[DFT-LDA] CsTlMg2Cl6 (P-6m2): hole effective mass mh* harmonically averaged over directions = 1.625 m0
[GGA-PBEsol] Mg4TeSSe2 (P2/m, monoclinic): ρ_calc = 4.115 g/cc, mean nearest-neighbour (NN) spacing = 2.723 angstrom, average distance from S to its 6 nearest neighbors = 2.718 angstrom, average distance from Te to its 6 nearest neighbors = 2.819 angstrom
[r²SCAN] B2 ruthenium aluminide (Pm-3m, cubic), neutral vacancy on the ruthenium sublattice, 32-atom cell: mean radial displacement of the defect's first coordination shell (positive outward) = 0.020 angstrom, largest displacement of a host atom = 0.022 angstrom
[GGA-PBEsol] Sr2ZrRuO6 (I4/m): mean atomic volume = 12.8 Å³ per atom
[GGA-PBE] Cs2AgCuO2 (cesium silver copper oxide) (C2/m, monoclinic), (010)-oriented surface, 8.9 Å film: calculated energy band gap = 0.85 eV
[rev-vdW-DF2] Ge2PBr (Pmn21, orthorhombic), sheet, 2 layers (remark: doubtful): effective mass of electrons = 0.38 m0
[PET-OMat-S (machine-learned potential)] In3GaSbN3 (Pm, monoclinic): bulk modulus B0 = 73 GPa
[GGA-PBE] NaYS2 (R-3m): enthalpy of formation = -1.89 eV/atom
[r²SCAN] La2SbF2Cl (P4mm): calculated maximum bandgap in the neighbourhood of the Fermi energy = 0.485 eV, calculated occupied-unoccupied gap = 0.485 eV
[PET-OMat-S (machine-learned potential)] CoNiB (Fmmm): mean atomic volume = 8.6 Å³ per atom
[GGA-PBE] Zr2O3Se (Pmm2, orthorhombic), vanadium substituting for zirconium (next to 6 O), 1 in 8: substitution energy E_sub = 3.53 eV
[r²SCAN] Na3CaYSe4 (sodium calcium yttrium selenide) (P-43m, cubic), neutral vacancy on the yttrium sublattice, 36-atom cell: mean radial displacement of the defect's first coordination shell (positive outward) = 0.577 angstrom, largest displacement of a host atom = 0.577 angstrom
[GGA-PBE] B2 HfCo (Pm-3m) (remark: not the ground state): mean magnitude of the group velocity on the Fermi surface = 3.666 10⁵ m/s
[r²SCAN] GeSi3C3Sn (Pm, monoclinic): density of states within about 0.4 eV of the Fermi energy = 0.066 states/eV per atom
[WC] In3PAs2 (Pmm2, orthorhombic), selenium substituting for phosphorus, 1 in 4 (remark: doubtful: it includes the strain energy of another functional's geometry): substitution energy E_sub = -0.11 eV
[SCAN] SnGeSi6O16 (C2) (remark: doubtful: it includes the strain energy of another functional's geometry): enthalpy of formation = -2.70 eV/atom
[PET-OMat-S (machine-learned potential)] GeBiSbTe4, neutral antisite bismuth on the tellurium sublattice (next to 3 Bi) in a sheet, 28-atom cell, from the pure elements: defect formation enthalpy ΔHf = 0.62 eV
[GGA-PBEsol] (11-20)-oriented rhombohedral lithium niobate surface (R3c, rhombohedral), 10.3 Å film: mean nearest-neighbour (NN) spacing = 1.875 angstrom, film thickness measured between the outermost atomic centers = 9.603 angstrom, smallest interatomic separation = 1.764 angstrom
[GGA-PBE] (001)-oriented rock-salt lithium chloride surface (Fm-3m, cubic), 12.7 Å film (remark: doubtful: it includes the strain energy of another functional's geometry): E_surf = 0.10 J m⁻²
[PET-OMat-S (machine-learned potential)] In2GaAl2Sb5 (indium gallium aluminum antimonide) (Imm2, orthorhombic), (100)-oriented surface, 4.5 Å film: E_surf = 0.37 J m⁻²
[r2SCAN+rVV10] palladium monogermanide, (001) film, about 10 Å thick, with Al for the outermost Ge (remark: doubtful): density of states within about 0.2 eV of the Fermi energy = 0.270 states/eV per atom
[PBE+D3(BJ)] Pt4S2Se5Te (Cm, monoclinic): density of states within about 0.4 eV of the Fermi energy = 0.249 states/eV per atom
[GGA-PBE] (11-20)-oriented wurtzite indium antimonide surface, 9.4 Å film: calculated energy band gap = 0.93 eV; vs experiment: bulk InSb (F-43m): band gap = 0.16 eV
[GGA-PBEsol] Na3AgIn2 (Fd-3m), neutral Na-on-In antisite, 24-atom cell: mean radial displacement of the defect's first coordination shell (positive outward) = 0.044 angstrom, largest displacement of a host atom = 0.121 angstrom